C44: calculated and measured

### fcc Ar
| source | value | notes |
|---|---|---|
| PET-OMat-S+D3(BJ) (machine-learned potential) | 2.01 GPa | calculated |
| rVV10 | 3.52 GPa | calculated |
| PET-OMAD-S+D3(BJ) (machine-learned potential) | 2.5 GPa | calculated |
| PET-MAD-S 1.6+D3(BJ) (machine-learned potential) | 1.66 GPa | calculated |
| r²SCAN+D3(BJ) | 2.7 GPa | calculated |
| LDA | 4.67 GPa | calculated |
| rev-vdW-DF2 | 3.04 GPa | calculated |
| HSE06+D3 | 1.51 GPa | calculated |
| expt. | 0.98 GPa | solid, single crystal, 80 K |
| expt. | 1.12 GPa | solid, single crystal, 82.3 K, Brillouin scattering |

### CrSi2 (P6422)
| source | value | notes |
|---|---|---|
| PBE | 152.1 GPa | calculated |
| r²SCAN+rVV10 | 171.9 GPa | calculated |
| PW91 | 143.8 GPa | calculated |
| MACE-MPA-0 (machine-learned potential) | 144.7 GPa | calculated |
| r2SCAN | 170.6 GPa | calculated |
| PET-OMat-S (machine-learned potential) | 134.7 GPa | calculated |
| PET-OMAD-S (machine-learned potential) | 128.9 GPa | calculated |
| PBEsol | 160.2 GPa | calculated |
| expt. | 149.1 GPa | single crystal |

### gamma-Mg2GeO4
| source | value | notes |
|---|---|---|
| HSE06 | 126 GPa | calculated |
| PBEsol | 115.6 GPa | calculated |
| MACE-MPA-0 (machine-learned potential) | 107.5 GPa | calculated |
| SevenNet-0 (machine-learned potential) | 101.4 GPa | calculated |
| r2SCAN | 125.4 GPa | calculated |
| rigid-ion Morse (force field) | 102.1 GPa | calculated |
| expt. | 126 GPa | spinel, single crystal, 298 K |

### ErVO4 (I41/amd)
| source | value | notes |
|---|---|---|
| HSEsol | 53.2 GPa | calculated |
| r2SCAN | 51.3 GPa | calculated |
| HSE06 | 51.7 GPa | calculated |
| SCAN | 50.4 GPa | calculated |
| PBE | 45.6 GPa | calculated |
| LDA | 49.5 GPa | calculated |
| revPBE+D3 | 46.2 GPa | calculated |
| PBEsol | 47.6 GPa | calculated |
| expt. | 50.1 GPa | Brillouin scattering |

### Nb (Im-3m)
| source | value | notes |
|---|---|---|
| revTPSS | 23.2 GPa | calculated |
| HSE06 | 10.74 GPa | calculated |
| CHGNet 0.3.0 (machine-learned potential) | 4.72 GPa | calculated |
| LDA | 10.13 GPa | calculated |
| r2SCAN | 12.1 GPa | calculated |
| PBEsol | 18.26 GPa | calculated |
| r²SCAN+rVV10 | 13.7 GPa | calculated |
| r²SCAN+D3 | 12.8 GPa | calculated |
| expt. | 28.2 GPa | single crystal |

### neodymium gallium garnet (Nd3Ga5O12)
| source | value | notes |
|---|---|---|
| r2SCAN | 84 GPa | calculated |
| expt. | 83.8 GPa | garnet |
| expt. | 83.85 GPa | garnet, single crystal |
| expt. | 83.81 GPa | garnet, single crystal, 293 K |

### α-cristobalite SiO2 (P43212)
| source | value | notes |
|---|---|---|
| PET-OMAD-S (machine-learned potential) | 67.7 GPa | calculated |
| PBEsol | 71.07 GPa | calculated |
| expt. | 67.2 GPa | Brillouin scattering |

### phenacite (Be2SiO4)
| source | value | notes |
|---|---|---|
| PBEsol | 83 GPa | calculated |
| HSE06 | 92.1 GPa | calculated |
| revTPSS | 82.7 GPa | calculated |
| PBE0 | 92 GPa | calculated |
| PBE | 85 GPa | calculated |
| revPBE+D3 | 85.1 GPa | calculated |
| r2SCAN | 91.6 GPa | calculated |
| LDA | 85.9 GPa | calculated |
| expt. | 91.4 GPa | - |

### cubic InAs (F-43m)
| source | value | notes |
|---|---|---|
| PBE | 33.49 GPa | calculated |
| r2SCAN | 38.2 GPa | calculated |
| revPBE+D3 | 34.5 GPa | calculated |
| PBE0 | 40.1 GPa | calculated |
| PET-OMat-S (machine-learned potential) | 34.33 GPa | calculated |
| PBEsol | 35.36 GPa | calculated |
| optB88-vdW | 33.1 GPa | calculated |
| HSE06 | 39.4 GPa | calculated |
| expt. | 39.59 GPa | zinc blende, 300 K |
| expt. | 39.6 GPa | single crystal, 298 K, adiabatic |

### rhombohedral Hg
| source | value | notes |
|---|---|---|
| HSE03 | 9.56 GPa | calculated |
| HSE06 | 9.67 GPa | calculated |
| expt. | 12.9 GPa | rhombohedral, single crystal, 83 K |

### awaruite (FeNi3)
| source | value | notes |
|---|---|---|
| HSE06 | 143 GPa | calculated |
| BLYP | 99.8 GPa | calculated |
| LDA | 159 GPa | calculated |
| PBEsol | 148 GPa | calculated |
| PBE0 | 152 GPa | calculated |
| r2SCAN | 146 GPa | calculated |
| PBE+D3 | 147 GPa | calculated |
| MS2 | 143 GPa | calculated |
| expt. | 124 GPa | 298 K |
| expt. | 123 GPa | rectangular parallelepiped resonance |

### Dy2Ti2O7 (Fd-3m)
| source | value | notes |
|---|---|---|
| r2SCAN | 108 GPa | calculated |
| expt. | 97.4 GPa | at room temperature, by resonant ultrasound spectroscopy, on a single crystal |
| expt. | 97.38 GPa | single crystal, resonant ultrasound spectroscopy |

### CuAl2-type FeGe2
| source | value | notes |
|---|---|---|
| r2SCAN | 59.5 GPa | calculated |
| expt. | 57 GPa | single crystal, 293 K |

### B2 CsCl
| source | value | notes |
|---|---|---|
| LDA | 13.84 GPa | calculated |
| PBE | 4.92 GPa | calculated |
| HSE06 | 5.9 GPa | calculated |
| revTPSS | 7.6 GPa | calculated |
| PBEsol | 9.02 GPa | calculated |
| optB88-vdW | 10.6 GPa | calculated |
| LAK | 10.7 GPa | calculated |
| PET-OMAD-S (machine-learned potential) | 8.65 GPa | calculated |
| expt. | 8 GPa | CsCl structure, single crystal, 298 K, adiabatic, ultrasonic |

### Ag (Fm-3m)
| source | value | notes |
|---|---|---|
| PBE+D3 | 53.7 GPa | calculated |
| r2SCAN | 45.56 GPa | calculated |
| revPBE+D3 | 60.6 GPa | calculated |
| SevenNet-l3i5 (machine-learned potential) | 29.72 GPa | calculated |
| rVV10 | 40.62 GPa | calculated |
| PBE | 41.99 GPa | calculated |
| LDA | 59.01 GPa | calculated |
| SevenNet-0 (machine-learned potential) | 21.49 GPa | calculated |
| expt. | 45.3 GPa | single crystal, 298 K |

### rock-salt RbBr (Fm-3m)
| source | value | notes |
|---|---|---|
| r2SCAN | 4 GPa | calculated |
| HSE06 | 4.3 GPa | calculated |
| LDA | 3.82 GPa | calculated |
| revTPSS | 4.1 GPa | calculated |
| PET-OMAD-S (machine-learned potential) | 3.99 GPa | calculated |
| PBE0 | 4.3 GPa | calculated |
| revPBE | 4.2 GPa | calculated |
| PBEsol | 3.99 GPa | calculated |
| expt. | 3.83 GPa | rocksalt |